PBEsol gives Pt2NiAl3 (space group P4/mmm) an elastic constant C33 of 213.4 GPa, an elastic constant C44 of 98.81 GPa and a Poisson's ratio (Hill average) of 0.396.
PBEsol gives CuPt₄ (space group I4/m) an elastic constant C33 of 319.8 GPa, an elastic constant C44 of 97.75 GPa, a Poisson's ratio (Hill average) of 0.376, a longitudinal speed of sound in a polycrystal of 4.295 km/s, a transverse speed of sound in a polycrystal of 1.915 km/s and an elastic Debye temperature of 264.4 K.
PBEsol predicts that BaIrGe (space group P4/nmm) has an elastic constant C33 of 12.01 GPa, an elastic constant C44 of 9.80 GPa, a Poisson's ratio (Hill average) of 0.190, a longitudinal speed of sound in a polycrystal of 2.547 km/s, a transverse speed of sound in a polycrystal of 1.576 km/s and an elastic Debye temperature of 171.7 K.
PBEsol predicts that Ni₆GeTe₂ (space group I4mm) has an elastic constant C33 of 188.5 GPa, an elastic constant C44 of 66.21 GPa, a Poisson's ratio (Hill average) of 0.325, a longitudinal speed of sound in a polycrystal of 4.814 km/s, a transverse speed of sound in a polycrystal of 2.451 km/s and an elastic Debye temperature of 338.8 K.
BLYP predicts that SnPbK₂As₂ (space group P3m1) has an elastic constant C33 of 25.35 GPa, an elastic constant C44 of 9.02 GPa, a Poisson's ratio (Hill average) of 0.244, a longitudinal speed of sound in a polycrystal of 2.787 km/s, a transverse speed of sound in a polycrystal of 1.622 km/s and an elastic Debye temperature of 162.2 K.
PBEsol gives Cr₄Mo₅ (space group I4/mmm) an elastic constant C33 of 484.7 GPa, an elastic constant C44 of 105.3 GPa and a Poisson's ratio (Hill average) of 0.301.
r2SCAN gives BiCuCa (space group P4/nmm) an elastic constant C33 of 81.08 GPa, an elastic constant C44 of 23.94 GPa, a Poisson's ratio (Hill average) of 0.278, a longitudinal speed of sound in a polycrystal of 3.448 km/s, a transverse speed of sound in a polycrystal of 1.913 km/s and an elastic Debye temperature of 218.8 K.
PBEsol gives Z-phase CrTaN an elastic constant C33 of 560.3 GPa, an elastic constant C44 of 137.3 GPa, a Poisson's ratio (Hill average) of 0.257, a longitudinal speed of sound in a polycrystal of 6.763 km/s, a transverse speed of sound in a polycrystal of 3.869 km/s and an elastic Debye temperature of 577.9 K.
PBEsol predicts that trigonal BaSi₂ (space group P-3m1) has an elastic constant C33 of 76.43 GPa, an elastic constant C44 of 53.98 GPa, a Poisson's ratio (Hill average) of 0.205, a longitudinal speed of sound in a polycrystal of 5.024 km/s, a transverse speed of sound in a polycrystal of 3.059 km/s and an elastic Debye temperature of 346.1 K. Experiment gives BaSi2 (Pnma) a longitudinal speed of sound of 4.1 km/s (measured sound velocity) and a Debye temperature of 260 K.
PBEsol predicts that Sn4PSe3 (space group I4/mmm) has an elastic constant C33 of 129.3 GPa, an elastic constant C44 of 14.87 GPa, a Poisson's ratio (Hill average) of 0.308, a longitudinal speed of sound in a polycrystal of 3.940 km/s, a transverse speed of sound in a polycrystal of 2.076 km/s and an elastic Debye temperature of 236.8 K.
PBEsol gives Y2SnN (space group P63/mmc) an elastic constant C33 of 195.3 GPa, an elastic constant C44 of 64.46 GPa, a Poisson's ratio (Hill average) of 0.241, a longitudinal speed of sound in a polycrystal of 5.381 km/s, a transverse speed of sound in a polycrystal of 3.145 km/s and an elastic Debye temperature of 381.4 K.
PBEsol predicts that Ti5WRu4 (space group P4/mmm) has an elastic constant C33 of 403.1 GPa, an elastic constant C44 of 94.05 GPa, a Poisson's ratio (Hill average) of 0.297, a longitudinal speed of sound in a polycrystal of 6.235 km/s, a transverse speed of sound in a polycrystal of 3.352 km/s and an elastic Debye temperature of 457.8 K.
HSE06 predicts that CaYPS (space group R3m) has an elastic constant C33 of 122.5 GPa, an elastic constant C44 of 52.75 GPa, a Poisson's ratio (Hill average) of 0.214, a longitudinal speed of sound in a polycrystal of 6.294 km/s, a transverse speed of sound in a polycrystal of 3.797 km/s and an elastic Debye temperature of 437.8 K.
PBEsol predicts that Mg₆SSe₅ (space group P31m) has an elastic constant C33 of 69.86 GPa, an elastic constant C44 of 14.29 GPa, a highest zone-centre vibration of the computed cell of 321.6 cm⁻¹, a Poisson's ratio (Hill average) of 0.362, a longitudinal speed of sound in a polycrystal of 4.731 km/s and a transverse speed of sound in a polycrystal of 2.197 km/s.
PBEsol predicts that GaZn₃Pt₄ (space group I4/mmm) has an elastic constant C33 of 264.7 GPa, an elastic constant C44 of 77.86 GPa, a Poisson's ratio (Hill average) of 0.336, a longitudinal speed of sound in a polycrystal of 4.446 km/s, a transverse speed of sound in a polycrystal of 2.209 km/s and an elastic Debye temperature of 305.5 K.
PBEsol predicts that Hg₂NaRbBr₆ (space group R-3) has an elastic constant C33 of 16.55 GPa, an elastic constant C44 of 3.54 GPa, a Poisson's ratio (Hill average) of 0.319, a longitudinal speed of sound in a polycrystal of 1.966 km/s, a transverse speed of sound in a polycrystal of 1.014 km/s and an elastic Debye temperature of 102.1 K.